DFT results

Within PBE, Ge1 Si3 Ti3 W1 in Pm, no. 6 (under biaxial strain of +1.2% in the (001) plane) is found to have a density of states within about 0.2 eV of the Fermi level of 0.577 states/eV per atom, an energy relative to the unstrained cell of 2.755 meV/atom and a mean in-plane stress, positive in tension of 2.236 GPa.
Within vdW-DF-C09, Pb3ZrTi2O9 in Pmm2 (+1% biaxial strain in the (010) plane) is found to have a volume of 13 Å³/atom.
Ge4Si3 in R3m (-3.6% biaxial strain in the (0001) plane) was studied in GFN1-xTB (tight binding), where its energy relative to the unstrained cell equals 31.88 meV/atom and its mean in-plane stress, positive in tension equals -6.290 GPa.
Within r2SCAN, B2 AuZn in Pm-3m, no. 221 (under 8 GPa pressure) is found to have a density of states within about 0.2 eV of the Fermi level of 0.218 states/eV per atom and a mean Fermi velocity of 15.53 10⁵ m/s.
V4Ni4SnSi3 in P-43m (-2.4% uniaxial strain along [111]) was studied in PBE, where its lattice constant a equals 5.569 Å, its density equals 6.170 g/cm³, its mean distance to the nearest neighbour equals 2.347 Å, its shortest distance from V to its first shell of neighbours equals 2.252 Å, its longest distance from V to its first shell of neighbours equals 2.483 Å and its mean transverse strain equals 0.716 %.
Fe9 Ni2 Pt1 in P4/mmm, no. 123 was studied in PBEsol, where its volume equals 12 Å³/atom.
Within SevenNet-l3i5+D3(BJ) (machine-learned potential), Cl2 S3 in P21/c, no. 14 is found to have a volume of 23 Å³/atom.
Measurements on Fe2 Mn1 O4 (Fd-3m) find a volume of 10.96 Å³/atom (diffraction). Fe2 Mn1 O4 in F-43m, no. 216 was studied in PET-OMat-S (machine-learned potential), where its volume equals 12 Å³/atom.
Within PBEsol, O6 Pb2 Sn1 Ti1 in I4mm, no. 107 (under biaxial strain of +1.6% in the (001) plane) is found to have a hole mass (harmonic mean over directions) of 0.667 m_e, an energy relative to the unstrained cell of 4.987 meV/atom and a mean in-plane stress, positive in tension of 4.028 GPa.
In1 N4 Sc1 Y2 in Cm, no. 8 (-0.75% strain applied along the [100] axis) was studied in PBE, where its longest distance from Sc to its first shell of neighbours equals 2.376 Å and its mean transverse strain equals 0.166 %.
Within LDA, ThIrZn in P-62m is found to have a theoretical band gap of 0.0 eV.
MAX-phase Cr2AlC was studied in LDA, where its density of states within about 0.2 eV of the Fermi level equals 0.844 states/eV per atom.
Al1 B1 Ga1 P3 in Imm2, no. 44 was studied in PBE, where its density equals 3.159 g/cm³, its mean distance to the nearest neighbour equals 2.214 Å, its lattice constant a equals 3.617 Å, its lattice constant b equals 3.634 Å, its lattice constant c equals 16.03 Å and its mean distance from the B site to its 4 nearest neighbours equals 2.106 Å.
BaCaCd4Sb4 in P2/m (+4.5% uniaxial strain along [010]) was studied in PBE, where its volume equals 32 Å³/atom.
Within PBEsol, Ga1 In1 N2 in Cm, no. 8 (remark: doubtful: the gap is so narrow that the bands may be inverted) is found to have an electron effective mass of 0.04 m_e.
Experiment gives BaCoO3 (P-6m2) a volume of 13.11 Å³/atom (diffraction). 2H-BaCoO3 was studied in PBEsol, where its volume equals 13 Å³/atom.
L12 Pd3Au in Pm-3m, no. 221 (+2% biaxial strain parallel to (110), zero out-of-plane strain) was studied in PBEsol (remark: without LO-TO splitting), where its highest zone-center phonon equals 191 cm-1.
In the lab, SrRuO3 (perovskite, Pnma) shows an ordered moment of 1.4 μB (for Ru, neutron diffraction). Within PBE, cubic SrRuO3 in Pm-3m is found to have a density of states within about 0.2 eV of the Fermi level of 0.475 states/eV per atom, a spin polarisation near the Fermi level of -0.66 % and a largest spin moment on one atom of 1.253 μB.
Within PBEsol, a nanosheet of As1 I1 Pd1 Pt1 is found to have a density of states within about 0.2 eV of the Fermi level of 0.408 states/eV per atom.
Within Vashishta (force field), wurtzite InP in P63mc, no. 186 (under biaxial strain of +1% in the (0001) plane) is found to have an energy relative to the unstrained cell of 1.815 meV/atom and a mean in-plane stress, positive in tension of 1.106 GPa.
Within PBE, Cu1 Fe8 Ni3 in P-3m1, no. 164 is found to have a magnetic moment of 1.8 μB/atom.
Ag2 Sn1 Te3 in Cc, no. 9 was studied in MACE-MPA-0 (machine-learned potential) (remark: without LO-TO splitting), where its highest zone-center phonon equals 163 cm-1.
As measured, Al6 C3 N2 (R-3m) has a volume of 11.08 Å³/atom (diffraction). Within MACE-MPA-0 (machine-learned potential), Al6 C3 N2 in R-3m, no. 166 is found to have a volume of 12 Å³/atom.
When B1 P1 (F-43m) is measured, the volume is 11.68 Å³/atom (diffraction). B1 P1 in P63/mmc, no. 194 was studied in LDA, where its volume equals 15 Å³/atom.